{"compound": "WMoO6", "space_group": "Cmm2", "method": "HSE06@PBE", "computed band gap Eg [eV]": 2.74}
{"compound": "HfZr4C2N3", "space_group": "Cm", "method": "DFT (PBE)", "computed band gap Eg [eV]": 0.00}
{"compound": "S1 Se1 W1", "space_group": "P-6m2", "method": "GFN1-xTB (tight binding)", "computed band gap Eg [eV]": 1.26, "measured": "S1 Se1 W1 (P3m1): optical gap 1.9 eV (film, 1 layer, 0 K, photoluminescence)"}
{"compound": "N2 Nb1 Zr1", "space_group": "P4/mmm", "system": "ε_[001] = +2%, uniaxial", "method": "LAK", "computed band gap Eg [eV]": 0.00}
{"compound": "Al3 C3 Sc1", "space_group": "P63/mmc", "system": "ε_[0001] = +0.5%, uniaxial", "method": "HSE03", "remark": "doubtful: the step to a band edge, which was taken from another method's bands, may not hold here", "computed band gap Eg [eV]": 0.59}
{"compound": "In1 Nb1 O6 Sr2", "space_group": "Fm-3m", "method": "DFT (r2SCAN)", "computed band gap Eg [eV]": 4.03}
{"compound": "Fe2Ni2N", "space_group": "Cmmm", "method": "DFT (PBE)", "computed band gap Eg [eV]": 0.00}
{"compound": "ThGa2", "space_group": "I41/amd", "system": "-0.8% biaxial strain in the (001) plane", "method": "AM05", "computed band gap Eg [eV]": 0.00, "measured": "unstrained ThGa2 (Cc type, tetragonal, I41/amd): band gap 0 eV (a metal, no gap)"}
{"compound": "Ba2 O6 Sc1 Ta1", "space_group": "Pmm2", "system": "ε_[100] = +3%, uniaxial", "method": "DFT (PBEsol)", "remark": "doubtful", "computed band gap Eg [eV]": 1.10, "measured": "unstrained Ba2 O6 Sc1 Ta1 (Fm-3m): band gap 4.66 eV (powder, diffuse reflectance)"}
{"compound": "In1 O3 P1", "space_group": "R3m", "system": "ε_[11-20] = +0.75%, uniaxial", "method": "HSE06@PBE", "computed band gap Eg [eV]": 1.92}
{"compound": "zincblende boron monophosphide", "space_group": "F-43m", "system": "+1.6% (001) biaxial strain", "method": "PBE0@PBE", "computed band gap Eg [eV]": 2.30, "measured": "unstrained BP (zinc blende, F-43m): band gap 2.0 eV"}
{"compound": "W2CO", "space_group": "Cc", "method": "DFT (PBE)", "computed band gap Eg [eV]": 0.00}
{"compound": "LiNbO3-type lithium metatantalate", "system": "(0001) in-plane biaxial strain of +1%, no out-of-plane cell relaxation", "method": "PBE0@PBE", "computed band gap Eg [eV]": 6.22, "measured": "unstrained LiTaO3 (R3c): band gap 4.7 eV"}
{"compound": "I1 K2 Mn1 P1", "space_group": "Ima2", "system": "spin-polarized, FM", "method": "hybrid DFT (HSE06)", "computed band gap Eg [eV]": 1.53}
{"compound": "KO3Br", "space_group": "R3m", "method": "HSE06@PBE", "computed band gap Eg [eV]": 4.86}
{"compound": "Mg1 Na2 Sn1", "space_group": "P63/mmc", "system": "ε_[0001] = +1%, uniaxial", "method": "WC", "remark": "doubtful: so small a gap may close between the k-points", "computed band gap Eg [eV]": 0.06}
{"compound": "alpha-SnSe", "space_group": "Pnma", "method": "HSE06@PBE", "remark": "doubtful", "computed band gap Eg [eV]": 1.11, "measured": "band gap 0.9 eV (Pnma, indirect)"}
{"compound": "Al2 Sc2 Sn1", "space_group": "P4/mbm", "method": "DFT (r2SCAN)", "computed band gap Eg [eV]": 0.00}
{"compound": "Ag1 Cl6 Cs2 Tl1", "space_group": "P4/mmm", "method": "hybrid DFT (HSE06)", "computed band gap Eg [eV]": 0.00, "measured": "Ag1 Cl6 Cs2 Tl1 (double perovskite, Fm-3m): band gap 1.96 eV (direct, parity-forbidden transition)"}
{"compound": "K2TaNbO6", "space_group": "Fm-3m", "method": "DFT (r2SCAN)", "computed band gap Eg [eV]": 2.24, "measured": "KTa0.5Nb0.5O3 (alloy): band gap 3.6 eV"}
{"compound": "K3NaCr2O8", "space_group": "P-3m1", "method": "hybrid DFT (HSE06)", "computed band gap Eg [eV]": 4.33}
{"compound": "YZnSi", "space_group": "P-62m", "method": "DFT (r2SCAN)", "computed band gap Eg [eV]": 0.00}
{"compound": "RbFeMo2O8", "space_group": "P-3m1", "system": "+3% uniaxial strain along [1-100]", "method": "DFT (LDA)", "computed band gap Eg [eV]": 0.00}
{"compound": "Sn3Si3C2Ge4", "space_group": "Pmm2", "system": "-1% biaxial strain in the (100) plane", "method": "DFT (r2SCAN)", "computed band gap Eg [eV]": 0.00}